* ZnSe grown in a hydrogen ambient (10^−1 bar, 1000 °C, anion share 1) with Na at a doping level of 10^18.8 cm⁻³ and given a post-growth anneal at 500 °C: HSE (33% exact exchange) defect and phase energies in mass action solute supersaturation Δμ 0.493 eV
* SnSe (dopant: Li, doping density: 10^17.5/cm³, growth: 700 °C at anion share 1): VASP (PBEsol with hybrid band edges) (remark: in holes, at the solubility limit) common logarithm of the doping limit per cubic centimetre 20.24
* rocksalt AgBr (space group Fm-3m): an optimally tuned hybrid (PBE-based) tuned fraction of short-range exact exchange 36.6 %, Wannier function spread (tuning orbital) 1.90 Å²
* Th7Rh3 (space group P63mc): r2SCAN volume per atom 27.3 Å^3/atom [lab value: volume = 27.40 Å³/atom (diffraction)]
* ballistically displaced Hg in GaSb subjected to −1% strain: PBEsol relaxation volume ΔV per pair -14.9 Å³
* GaSb grown in a hydrogen ambient (10^−1 bar, 700 °C, anion share 0.66) with Zn at a doping level of 10^20.62 cm⁻³ and given a post-growth anneal at 400 °C: HSE (33% exact exchange) defect energies in mass action log10 of the hole concentration in cm⁻³ 20.60
* Tb2HfN2S2 (space group P21/c): r2SCAN (remark: 4f moments left out) net spin moment 0.00 μB/atom
* Ge impurity in strained Si(001) under Sb (ε = −2.3%, Δμ_Sb = −0.25 eV): r2SCAN γ 0.600 J m-2, surface-clearing potential -1.01 eV, distance to the nearest phase boundary 0.76 eV, E_seg -0.0448 eV
* Th2COF2 (space group P2/m), (001) surface: HSE06, with the vacuum from r2SCAN+rVV10 ionization energy (HSE06) 3.45 eV, depth of the HSE06 conduction band minimum below the vacuum level 1.13 eV
* magnesium-doped Ga2O3 with a dopant concentration of 10^19.3 cm⁻³, grown at 750 °C with anion share 1 and a hydrogen partial pressure of 10^0 bar: our DFT code (r2SCAN) (remark: hydrogen from H2 or its compound with the anion, whichever gives it the lower chemical potential) acceptor ionization energy E_A 0.385 eV
* LaIrGa (space group Pnma): r2SCAN ρ_calc 10.65 g/cc, E_compound − E_competing phases -10 meV per atom, atomization energy per atom 5.48 eV per atom, density of states at the Fermi level 0.63 per eV per atom
* YSbTe (space group I4/mmm), face: (0 0 1): r2SCAN+rVV10, with faces that a learned potential relaxed and DFT didn't E_f (5 nm NP, from slabs relaxed by MLIP, not DFT) -1.129 eV per atom
* BaZnF4 (space group Cmc21): r2SCAN+U, scaled to measurement r2SCAN+U-derived photon energy of Mn(II) emission 1.87 eV
* cubic (3C) BN layer with a thickness of 17 µm and a doping density of 2 × 10¹⁵ cm⁻³: Band-to-band tunnelling model with HSE06 gap and PBE momentum matrix elements (remark: an upper limit) tunneling current density at breakdown (log10) -20 A/cm²
* GaInSb2 with +1.1% applied strain: HSE with spin-orbit coupling, exact exchange interpolated by composition min(E_X, E_L) − E_Γ 0.374 eV
* AgMg2InTe4 (space group I-42m): r2SCAN ΔE_f -0.71 eV per atom